Computed values

According to QSGW with the vertex, InSnTe (space group R-3m) has an E_g (QSGW with vertex corrections) of 0.26 eV and a smallest direct gap in vertex-corrected quasiparticle self-consistent GW of 0.26 eV.

According to r2SCAN meta-GGA, Be2TeSe (space group I-42d) has a ΔE_f of -0.7 eV/atom.

According to HSE06 hybrid DFT, Ca2Ge (space group Fm-3m) has a calculated E_g^dir of 1.06 eV and a bandgap calculated with spin–orbit coupling (SOC) of 0.98 eV.

According to r2SCAN meta-GGA, Zr2CdTl (space group Cmmm) has a ΔE_f of -0.2 eV/atom.

At the derived from HSE06, and from the study of doping limits (r2SCAN+rVV10, against HSE06's band edges) level, CdZn4Te5 (space group I-4) shows a separation of the n-type and p-type Fermi-level pinning energies of 2.31 eV.

At the r2SCAN meta-GGA level, LaAlSi (space group I41md) shows a ΔE_f of -0.7 eV/atom.

According to HSE06 hybrid DFT, K2Ti4O9 (space group C2/m) has a calculated E_g^dir of 4.88 eV. As measured, it has a band gap of 3.54 eV (optical absorption edge).

At the r2SCAN+D4 level, Sc2TeI2 (space group R-3m) shows a volume per atom of 31 Å3/atom.